First-principles data

GFN1-xTB (tight binding) predicts that face-centered cubic titanium has a volume of 18.4 Å³/atom. When Ti (P63/mmc) is measured, the volume is 17.66 Å³/atom (diffraction). PBE predicts that HfV3Si4 in Pmm2 has a density of 6.374 g/cm³, a mean distance to the nearest neighbour of 2.554 Å, a lattice constant a of 3.164 Å, a lattice constant b of 7.865 Å, a lattice constant c of 4.645 Å and a mean distance from the V site to its 12 nearest neighbours of 2.749 Å. PBEsol gives a 2D sheet of ordered Mg0.5Cd0.5Cl2 (+4% in-plane uniaxial strain perpendicular to the shortest lattice vector) an ionization potential of 7.81 eV. HSE06@PBE predicts that Ge2SiN4 in I-42d has a calculated smallest direct gap of 4.215 eV. HSE03 gives Ge2ScGaTe5 in P3m1 a calculated band gap of 0.00 eV. PBE+D3(BJ) predicts that BiSbTe3 in P21/m (remark: doubtful: the gap is so narrow that the bands may be crossed or inverted) has a calculated band gap of 0.11 eV. PBEsol gives CoPtAl2 in Imm2 (remark: doubtful: the average over energy may be far from the value at the Fermi level itself, and can even change the other way) a density of states within about 0.4 eV of the Fermi level of 0.436 states/eV per atom. PBEsol gives antiperovskite Ca3PbO in Pm-3m (at p = 1 GPa) a lattice constant a of 4.778 Å, a density of 5.227 g/cm³ and a mean distance to the nearest neighbour of 2.587 Å. When Ca3PbO (antiperovskite, Pm-3m) at ambient pressure is measured, a = 4.847 Å.